DFT results

dysprosium technetium oxide (Dy5Tc2O12) (space group C2/m, No. 12) was studied in r2SCAN, where its energy offset ΔE to the next same-spin valence band equals 0.05 eV.

Hg2(H2S)(SH) (space group P1, No. 1) was studied in r2SCAN+rVV10, where its imaginary part of the dielectric constant due to interband transitions at 0.5 eV equals 0.00, its imaginary part of the dielectric constant due to interband transitions at 0.75 eV equals 0.00, its imaginary part of the dielectric constant due to interband transitions at 1 eV equals 0.00, its imaginary part of the dielectric constant due to interband transitions at 1.25 eV equals 0.00, its imaginary part of the dielectric constant due to interband transitions at 1.5 eV equals 0.00 and its imaginary part of the dielectric constant due to interband transitions at 2 eV equals 1.3.

Ag2ZnIn2S5 (space group Cm) was studied in r2SCAN, where its elastic stiffness constant C11 equals 101 GPa, its elastic stiffness constant C12 equals 38.7 GPa, its elastic stiffness constant C13 equals 53.7 GPa, its elastic stiffness constant C22 equals 91.4 GPa, its elastic stiffness constant C23 equals 50.2 GPa and its elastic stiffness constant C33 equals 81.1 GPa.

mercury indium aluminum chloride (Hg2InAlCl4) (space group Cm, No. 8) was studied in r2SCAN+rVV10, where its electron effective mass along b equals 0.44 m₀, its electron mass in a direction 7° away from the perpendicular to the b–c plane equals 0.74 m₀ and its effective electron mass at 7° to the c direction equals 2.0 m₀.

Within r2SCAN, thorium germanide (Th3Ge2) (space group P4/mbm, No. 127) is found to have an atomic volume of 26.6 Å3/atom. In experiments on it, the volume is 26.51 Å³/atom (diffraction).

magnesium carbide (Mg2C3) (space group Pnnm, No. 58) was studied in r2SCAN, where its elastic stiffness constant C11 equals 199 GPa, its elastic stiffness constant C12 equals 80.2 GPa, its elastic stiffness constant C13 equals 58.9 GPa, its elastic stiffness constant C22 equals 150 GPa, its elastic stiffness constant C23 equals 55.6 GPa and its elastic stiffness constant C33 equals 142 GPa.

Within r2SCAN+rVV10, intermetallic K2LiAlBi2 (space group Ibam, No. 72) is found to have a splitting of the top two valence bands of 0.00 eV.

In6I5Br (space group C2/m, No. 12) was studied in r2SCAN+rVV10, where its mean In Bader volume equals 30.8 Å3, its mean I Bader volume equals 47.1 Å3 and its mean Br Bader volume equals 36.1 Å3.